When InGaP2 (alloy, F-43m) is measured, the highest zone-centre phonon is 372 cm⁻¹ (infrared transmission). Within PBEsol, CuAu-ordered InGaP2 (space group P-4m2, no. 115) (remark: without LO-TO splitting) is found to have a highest optical phonon frequency at Γ of 337 1/cm.
Within MACE-MPA-0 (machine-learned potential), ZrSi7C8 (space group P3m1) (remark: without LO-TO splitting) is found to have a highest optical phonon frequency at Γ of 857 1/cm.
orthorhombic PbHgSSe (space group Pmm2, no. 25) was studied in PET-OMat-S (machine-learned potential) (remark: without LO-TO splitting), where its highest optical phonon frequency at Γ equals 239 1/cm.
In experiments on AlN (F-43m), the highest zone-centre phonon is 646 cm⁻¹ (film, infrared spectroscopic ellipsometry). wurtzite AlN (space group P63mc) (+1.5% biaxial strain in the (0001) plane, other dimensions held) was studied in PBE (remark: without LO-TO splitting), where its highest optical phonon frequency at Γ equals 689 1/cm.
trigonal Pb3S2Se (space group P-3m1, no. 164) was studied in PBEsol (remark: without LO-TO splitting), where its highest optical phonon frequency at Γ equals 228 1/cm.
V4AlSe8 (space group F-43m) was studied in SevenNet-0 (machine-learned potential) (remark: without LO-TO splitting), where its highest optical phonon frequency at Γ equals 315 1/cm.
As measured, unstrained AlSb (F-43m) has a highest zone-centre phonon of 319 cm⁻¹ (infrared reststrahlen reflectivity). wurtzite AlSb (space group P63mc) (+0.5% biaxial strain in the (11-20) plane) was studied in PBEsol (remark: without LO-TO splitting), where its highest optical phonon frequency at Γ equals 316 1/cm.
Experimentally, unstrained SiO2 (P3221) has a highest zone-centre phonon of 1157 cm⁻¹ (1.5 K, infrared reflectivity fit). quartz (SiO2) (space group P3_221, no. 154) (+3% axial strain in the [1-100] direction) was studied in PBEsol (remark: without LO-TO splitting), where its highest optical phonon frequency at Γ equals 1147 1/cm.
Within PET-MAD-S 1.6 (machine-learned potential), In4GaP3As2 (space group R3m) (remark: without LO-TO splitting) is found to have a highest optical phonon frequency at Γ of 335 1/cm.
A two-dimensional crystal of HfS2 (lattice parameters set to PtS2 values) was studied in PBE (remark: without LO-TO splitting), where its highest optical phonon frequency at Γ equals 329 1/cm.
Within MACE-MPA-0 (machine-learned potential), LiMgPtSn (space group F-43m) (remark: without LO-TO splitting) is found to have a highest optical phonon frequency at Γ of 323 1/cm.
As measured, Si0.5Ge0.5 (diamond-type random alloy, Fd-3m) has a highest zone-centre phonon of 490 cm⁻¹ (film, 300 K, Raman scattering). orthorhombic SiGe (space group Ama2, no. 40) was studied in PET-MAD-S 1.6 (machine-learned potential) (remark: without LO-TO splitting), where its highest optical phonon frequency at Γ equals 474 1/cm.
A two-dimensional crystal of NbSe2 (+1.5% in-plane biaxial strain) was studied in MACE-MPA-0 (machine-learned potential) (remark: without LO-TO splitting), where its highest optical phonon frequency at Γ equals 287 1/cm.
When unstrained BaZrO3 (cubic perovskite, Pm-3m) is measured, the highest zone-centre phonon is 516 cm⁻¹ (single crystal, infrared reflectivity with Kramers-Kronig analysis). cubic BaZrO3 (space group Pm-3m) (+1.5% biaxial strain in the (001) plane) was studied in LDA (remark: without LO-TO splitting), where its highest optical phonon frequency at Γ equals 533 1/cm.
tetragonal CuAgCl2 (space group P4/mmm, no. 123) (lattice parameters set to NaAgCl2 values) was studied in PET-MAD-S 1.6 (machine-learned potential) (remark: without LO-TO splitting), where its highest optical phonon frequency at Γ equals 168 1/cm.
tetragonal Al2Sc5N7 (space group I-4m2, no. 119) was studied in MACE-MPA-0 (machine-learned potential) (remark: without LO-TO splitting), where its highest optical phonon frequency at Γ equals 667 1/cm.
As measured, unstrained CaS (Fm-3m) has a highest zone-centre phonon of 232 cm⁻¹ (infrared spectroscopy). oldhamite (CaS) ((001) in-plane biaxial strain of -0.75%) was studied in PBE (remark: without LO-TO splitting), where its highest optical phonon frequency at Γ equals 228 1/cm.
Within PET-OMAD-S+D3(BJ) (machine-learned potential), trigonal HfAsI (space group P3m1, no. 156) (remark: without LO-TO splitting) is found to have a highest optical phonon frequency at Γ of 214 1/cm.
trigonal Mg2ZnO3 (space group P-3m1, no. 164) was studied in r2SCAN (remark: without LO-TO splitting), where its highest optical phonon frequency at Γ equals 635 1/cm.
trigonal SrMg2N2 (space group P-3m1, no. 164) ((0001) in-plane biaxial strain of -2.4%) was studied in PBE (remark: without LO-TO splitting), where its highest optical phonon frequency at Γ equals 488 1/cm.
B2 ScRu (space group Pm-3m, no. 221) was studied in WC (remark: without LO-TO splitting), where its highest optical phonon frequency at Γ equals 217 1/cm.
tetragonal Pb2ZrHfO6 (space group P4mm, no. 99) (lattice parameters set to Pb2ZrTiO6 values) was studied in PBE (remark: without LO-TO splitting), where its highest optical phonon frequency at Γ equals 714 1/cm.
Within r2SCAN, a sheet of ZrNCl (-1.5% uniaxial strain in its plane, at right angles to a shortest lattice vector) (remark: without LO-TO splitting) is found to have a highest optical phonon frequency at Γ of 663 1/cm.
Within r2SCAN, cubic CaTiO3 (space group Pm-3m, no. 221) (remark: without LO-TO splitting) is found to have a highest optical phonon frequency at Γ of 600 1/cm.
As measured, SnO2 (rutile, P42/mnm) has a highest zone-centre phonon of 779.5 cm⁻¹ (powder, 80 K, Raman spectroscopy). Within SevenNet-l3i5+D3(BJ) (machine-learned potential), trigonal SnO2 (space group P3_121, no. 152) (remark: without LO-TO splitting) is found to have a highest optical phonon frequency at Γ of 719 1/cm.
Within GFN1-xTB (tight binding), ZrSi5N8 (space group I-4) (remark: without LO-TO splitting) is found to have a highest optical phonon frequency at Γ of 839 1/cm.
ReO3 (space group P6322) (+1.5% biaxial strain in the (0001) plane) was studied in PBEsol (remark: without LO-TO splitting), where its highest optical phonon frequency at Γ equals 898 1/cm.
rhombohedral Hf5Al2C3 (space group R-3m, no. 166) was studied in SevenNet-l3i5 (machine-learned potential) (remark: without LO-TO splitting), where its highest optical phonon frequency at Γ equals 646 1/cm.
Within PBE+D3(BJ), TiSnS4 (space group P-3m1) (+1.6% biaxial strain in the (0001) plane) (remark: without LO-TO splitting) is found to have a highest optical phonon frequency at Γ of 361 1/cm.
trigonal TaNbCN (space group P3m1, no. 156) was studied in PET-OMat-S (machine-learned potential) (remark: without LO-TO splitting), where its highest optical phonon frequency at Γ equals 610 1/cm.
Mn5Sn3 (space group P63/mcm) was studied in PET-OMat-S (machine-learned potential) (remark: without LO-TO splitting), where its highest optical phonon frequency at Γ equals 261 1/cm.
monoclinic WMoS2Se2 (space group Cm, no. 8) (+0.8% axial strain in the [010] direction) was studied in PBE+D3(BJ) (remark: without LO-TO splitting), where its highest optical phonon frequency at Γ equals 404 1/cm.